AlBAs2 (P-4m2), +1% biaxial strain in the (001) plane / r²SCAN / cell volume per atom: 18.4 A^3/atom
Ca$_{4}$GeO$_{8}$Si (F222) / GGA-PBEsol / one-third of the trace of the high-frequency dielectric tensor: 3.261 / orientationally averaged refractive index in the long-wavelength limit: 1.806
S$_{2}$SeZn$_{3}$ (Cmc2$_{1}$) / GW (G₀W₀@HSE06) / calculated lowest direct bandgap: 3.714 eV
CsMgP (P4/nmm) / DD-r2SCANH / calculated lowest direct bandgap: 2.432 eV
Ba$_{2}$CuNiO$_{4}$ (C2/m), (001) in-plane biaxial strain of -2% / HSE / calculated band-gap energy: 2.91 eV
TlSbF6 (R-3m) / r²SCAN (remark: without LO-TO splitting) / highest Γ-point phonon frequency: 630 cm⁻¹
BiI$_{2}$O$_{2}$Sc (P4mm), in the YBiO$_{2}$I$_{2}$ lattice / r2SCAN+D3(BJ) (remark: without LO-TO splitting) / highest Γ-point phonon frequency: 467 cm⁻¹
N$_{2}$SSbTi$_{4}$ (P-6m2), in the Ti$_{4}$AsN$_{2}$S lattice / BEEF-vdW / DOS within ~0.2 eV of E$_{F}$: 0.422 states/eV per atom
Mg$_{2}$STe (P3m1), at 2 GPa / DFT-LDA / cell volume per atom: 26.1 A^3/atom
AgAl$_{5}$ (P-1) / SevenNet-l3i5 (machine-learned potential) / lowest optical phonon frequency at Γ (imaginary shown as negative): 42.15 cm⁻¹
HgSe$_{2}$Te$_{2}$Zn$_{3}$ (Pm) / r²SCAN / hole effective mass (harmonic mean over directions): 0.169 m_0
HfMg$_{2}$O$_{4}$ (C2/m) / GGA-PBEsol / enthalpy of formation: -3.02 eV per atom
As$_{2}$In$_{4}$NP (R3m) / GGA-PBEsol (remark: without LO-TO splitting) / highest Γ-point phonon frequency: 484 cm⁻¹
InRbS$_{4}$Y$_{2}$ (P-6m2), (11-20) in-plane biaxial strain of -2% / r²SCAN / lowest optical phonon frequency at Γ (imaginary shown as negative): 41.44 cm⁻¹ / one-third of the trace of the high-frequency dielectric tensor: 5.804 / orientationally averaged refractive index in the long-wavelength limit: 2.409
Cu2HgBr3I (P1) / PET-OMAD-S (machine-learned potential) / incompressibility: 18 GPa
InGaO2 (R-3m) / GGA-PBEsol / DOS within ~0.4 eV of E$_{F}$: 0.047 states/eV per atom / ω$_{max}$(Γ) of the simulation cell: 614.8 cm⁻¹
Co$_{2}$FeGe (P4/mmm) / HSE / magnetic moment per atom: 1.50 μ_B/atom [experiment: Co2FeGe (Fm-3m): saturation moment per atom = 1.427 μB (polycrystal, 1.8 K, VSM)]
Pd$_{5}$Zr (Cmmm) / mBEEF / calculated band-gap energy: 0.00 eV
F$_{2}$SeTeY$_{2}$ (C2/m), (010) in-plane biaxial strain of -0.5% / r²SCAN / longest Y–neighbour distance in the first coordination sphere: 2.998 angstrom / strain perpendicular to the (010) plane: 0.383 %
CaCu$_{4}$Pd (F-43m) / PET-OMAD-S (machine-learned potential) / enthalpy of formation: -0.20 eV per atom
CuGaY$_{2}$ (Fm-3m) / HSE / incompressibility: 70 GPa
La$_{2}$STe (P6$_{3}$/mmc) / BEEF-vdW / cell volume per atom: 30.1 A^3/atom
CaCoOS (Cmc21) / HSE / cell volume per atom: 17.1 A^3/atom
HfZr2Se3Te3 (P31m) / r2SCAN+D3(BJ) / enthalpy of formation: -1.30 eV per atom